First-principles data

Task: estimate the r2SCAN+D3(BJ) result for Au2CuSn3 (P6322).
Answer: ΔH_f -0.08 eV atom⁻¹

Task: estimate the GGA-PBEsol result for the (10-10) surface of In3SbTe2 (P-3m1) (14.9 Å film).
Answer: work function 4.40 eV

Task: estimate the MS1 result for NbCuAl (110) (I4mm) (thickness t = 16.2 Å).
Answer: work function 4.15 eV

Experiment gives undoped AgInTe2 (chalcopyrite, I-42d) a band gap of 0.96 eV.
Task: estimate the SCAN+rVV10 result for a Cd atom occupying an In lattice site in AgInTe₂ (I-42d) (1 of 8 replaced).
Answer: calculated widest DOS gap near the Fermi level E_F 0.336 eV and calculated electronic gap between occupied and empty levels 0.000 eV

Task: estimate the HLE17 result for a neutral native Cl interstitial in ilmenite-type NaMnCl₃ (30-atom host supercell).
Answer: net spin magnetization integrated over the cell 29 μB and max. atomic spin moment m_s 4.629 μB

Task: estimate the HSE result for K4InBr4Cl (I4/m).
Answer: cell volume per atom 36.3 Å3/atom

Task: estimate the r²SCAN result for La₄Zn₃Ga (11-20) (R-3m) (thickness t = 10.4 Å).
Answer: DOS within ~0.2 eV of E_F 0.860 states/eV per atom

Task: estimate the r²SCAN result for a Sc atom occupying a Zr lattice site in half-Heusler ZrPdGe (1 of 8 replaced).
Answer: calculated widest DOS gap near the Fermi level E_F 0.713 eV and calculated electronic gap between occupied and empty levels 0.000 eV

Task: estimate the LDA result for a neutral Ni vacancy (site 1 of 2) in Ni3Ag3Sn2 (Pmm2) (32-atom cell, from the pure elements) (remark: doubtful: it includes the strain energy of another functional's geometry).
Answer: formation enthalpy 0.43 eV

Task: estimate the MACE-MPA-0 (machine-learned potential) result for Cs₂IrCl₄IBr (I4mm).
Answer: ΔH_f -1.25 eV atom⁻¹

Q: What does HSE give for AlVO₄ (P2/c)?
A: The cell length a is 4.339 Å, the b-axis lattice constant is 5.342 Å and the c lattice constant is 4.668 Å.

Q: What does mBEEF give for a free-standing 2D crystal of TaW₂SnS₈ (Cm) (1 layer thick)?
A: The work function is 6.16 eV.

Q: What does HISS give for Au₆In₂Sn (010) (C2/m) (thickness t = 8.0 Å)?
A: The calculated bandgap energy is 0.00 eV.

Q: What does HISS+SOC give for Cs₂RbAsF₆ (110) (Fm-3m) (thickness t = 6.6 Å)?
A: The calculated lowest direct band-gap energy E_dir is 5.798 eV.

Q: What does LDA give for a neutral S vacancy in PdNi2S4 (I41/amd) (28-atom cell)?
A: The DOS within ~0.4 eV of E_F is 0.539 states/eV per atom.

Task: estimate the r²SCAN result for a Ge atom occupying a Sb lattice site in ordered GaAs₀.₆Sb₀.₄ (Cm) (1 of 6 replaced).
Answer: cell length a 7.106 Å, b-axis lattice constant 20.63 Å, c lattice constant 4.103 Å, average distance from the dopant site to its 4 nearest neighbors 2.435 Å and per-atom volume change ΔV/V_0 -1.666 %

Task: estimate the HSE result for NaAcPo₂ (11-20) (R-3m) (thickness t = 4.8 Å).
Answer: mean NN distance 3.172 Å, vertical distance between the film's topmost and bottommost nuclei 2.850 Å and shortest nearest-neighbor distance 3.154 Å

Q: What does HSE give for the (0001) surface of Fe (R-3m) (7.7 Å film)?
A: The DOS within ~0.2 eV of E_F is 0.400 states/eV per atom, the spin polarization ratio near the Fermi energy is -44.14 % and the max. atomic spin moment m_s is 3.019 μB.

Q: What does rev-vdW-DF2 give for Pb₂CdO₂Cl₂ (C2/m)?
A: The cell volume per atom is 21.9 Å3/atom.

Task: estimate the MACE-MPA-0 (machine-learned potential) result for SnSi4Ge4C (Cm).
Answer: ΔH_f 0.20 eV atom⁻¹

Q: What does GGA-PBEsol give for Pd₈Au (100) (I4/mmm) (thickness t = 4.1 Å)?
A: The work function is 4.74 eV.

Q: What does MS-PBEl give for NbW₃ (110) (Fm-3m) (thickness t = 4.5 Å)?
A: The work function is 4.34 eV.

Experimentally, bulk CsCu5Se3 (Pmma) has a band gap of 1.4 eV (optical absorption).
Q: What does HSE give for the (100) surface of CsCu5Se3 (Pmma) (19.8 Å film)?
A: The calculated bandgap energy is 0.78 eV.

Task: estimate the r²SCAN result for the (001) surface of Au5Cu4 (I4/mmm) (7.3 Å film) (remark: doubtful: the k-mesh, or the interpolation on it, may be too coarse).
Answer: work function 4.68 eV